PBE run on NbWO4 [Pmn21] (remark: doubtful: it includes the strain energy of another functional's geometry) finished: E_form = -2.17 eV atom⁻¹
PBE+U run on BaAl2ZrO6 [R32, No. 155] finished: hole effective mass (harmonic mean over directions) = 1.082 m_0
r2SCAN run on Li2Fe4OF8 [Cc] finished: net magnetic moment μ = 0.00 μB per atom
LDA run on W2SeTe3 [P-6m2, No. 187], ordered, space group P3m1, 0% unlike pairs (remark: doubtful: it includes the strain energy of another functional's geometry) finished: total energy minus that of the P3m1 configuration in which 7% of pairs are unlike = 1.828 meV per atom
rSCAN run on ScFeCl6, sheet finished: computed energy band gap = 1.61 eV
MACE-MPA-0+D3(BJ) (machine-learned potential) run on B4N3P [P-6m2, No. 187] finished: compression modulus = 160 GPa
PBEsol run on Cd3SSe2 [I-4m2, No. 119] finished: E_form = -0.57 eV atom⁻¹
PBE run on BaZn [Pm-3m] finished: calculated density = 4.865 g/cm³, mean distance to the closest neighbouring atom = 3.555 Å, lattice parameter along the a axis = 4.105 Å, average distance from the Ba site to its 8 nearest neighbors = 3.555 Å [experimental value: a = 4.09 Å (CsCl type)]
PBE run on SrCaPbTiO6 [I-4, No. 82] finished: computed energy band gap = 1.83 eV
PBE+U run on La4CuVO8 [Cmmm, No. 65] finished: net magnetic moment μ = 0.15 μB per atom
PW91 run on titanium nitride [Fm-3m, No. 225], in the TiC lattice finished: mean density of states in a window of roughly ±0.2 eV centred on EF = 0.465 states/eV per atom, Fermi-surface average of vF = 6.561 10⁵ m/s
PET-MAD-S 1.6 (machine-learned potential) run on Ga2AlN3 [P63mc], +3.38% shear strain between [0001] and [11-20] finished: E_strain = 3.982 meV per atom, τ_shear = 3.393 GPa
rev-vdW-DF2 run on Sb4NBr [P3m1], on the lattice of Sb4NI finished: mean density of states in a window of roughly ±0.4 eV centred on EF = 0.401 states/eV per atom
SCAN run on C, sheet finished: mean in-plane stiffness (2D Young's modulus) = 361.6 N/m
GFN1-xTB (tight binding) run on WMoS4 [P-6m2, No. 187], (0001) in-plane biaxial strain of +1% (remark: doubtful: it relaxed to a cell whose proportions differ from the given one's by over 8%) finished: E_strain = 2.252 meV per atom, ⟨σ∥⟩ (tension positive) = 2.059 GPa
LDA (VWN) run on PdNi2Sn [Fm-3m, No. 225] finished: mean density of states in a window of roughly ±0.2 eV centred on EF = 0.586 states/eV per atom, Fermi-surface average of vF = 5.719 10⁵ m/s
PBE run on SnMoO5 [Amm2], at 10 GPa (remark: doubtful) finished: mean density of states in a window of roughly ±0.2 eV centred on EF = 0.136 states/eV per atom
EAM (force field) run on Co2AgCu3 [Pm, No. 6] finished: cell volume per atom = 12.7 Å3/atom
r2SCAN run on SiSn [F-43m, No. 216] finished: calculated density = 4.475 g/cm³, mean distance to the closest neighbouring atom = 2.606 Å, lattice parameter along the a axis = 6.017 Å, shortest Sn nearest-neighbor distance = 2.606 Å
SCAN run on Ti5C2N3 [R-3m, No. 166] finished: mean density of states in a window of roughly ±0.2 eV centred on EF = 0.318 states/eV per atom
GFN1-xTB (tight binding) run on SiGe [R-3m] finished: minimum optical phonon frequency ω_min at the Γ point (imaginary modes negative) = 65.10 cm⁻¹
B3LYP run on TiSiN2O [Cc, No. 9], (010) in-plane biaxial strain of -1.2% finished: computed energy band gap = 4.18 eV
CHGNet 0.3.0+D3(BJ) (machine-learned potential) run on HfTiS4 [P2/m, No. 10] finished: cell volume per atom = 19.9 Å3/atom
LDA run on Ca3ZnO4 [Pm-3m, No. 221] finished: cell volume per atom = 12.3 Å3/atom
r2SCAN run on aluminum diboride [P6/mmm, No. 191] finished: lattice parameter along the a axis = 2.994 Å, lattice parameter c = 3.255 Å, calculated density = 3.194 g/cm³, mean distance to the closest neighbouring atom = 1.944 Å [experimental value: a = 3, c = 3.24 Å (hexagonal), density 3.16 g/cm³]
MACE-MPA-0+D3(BJ) (machine-learned potential) run on orthorhombic zinc monoantimonide, under uniaxial strain of +1% in the [100] direction finished: E_strain = 0.400 meV per atom, uniaxial normal stress (compression negative) = 0.530 GPa
PET-OMat-S (machine-learned potential) run on Pb4SeS3 [Pm-3m], +2.4% biaxial strain in the (001) plane, other dimensions held finished: minimum optical phonon frequency ω_min at the Γ point (imaginary modes negative) = -68.86 cm⁻¹
r2SCAN+D3(BJ)-ATM run on α-gallium phosphate, shear strain of +1.5% between the [1-100] and [0001] directions finished: E_strain = 0.338 meV per atom, τ_shear = 0.568 GPa
PBEsol run on Sn2GeSi [R3m] (remark: doubtful) finished: stiffness matrix element C44 = 30.40 GPa, ν_VRH = 0.254, calculated Vickers hardness (empirical relation) = 5.046 GPa, isotropic aggregate VP = 4.469 km s⁻¹, S-wave velocity of the polycrystalline material = 2.566 km s⁻¹, Debye temperature (elastic) = 280.6 K
MACE-MPA-0 (machine-learned potential) run on perovskite lanthanum scandate finished: cell volume per atom = 13.5 Å3/atom [experimental value: volume 13.31 Å³/atom (diffraction)]
bond-order (force field) run on Cd2ZnTe3 [P3m1, No. 156], ordered, space group P3m1, 17% unlike pairs finished: cell volume per atom = 31.8 Å3/atom
PET-OMat-S (machine-learned potential) run on V8N5 [Cmmm, No. 65] finished: minimum optical phonon frequency ω_min at the Γ point (imaginary modes negative) = 137.4 cm⁻¹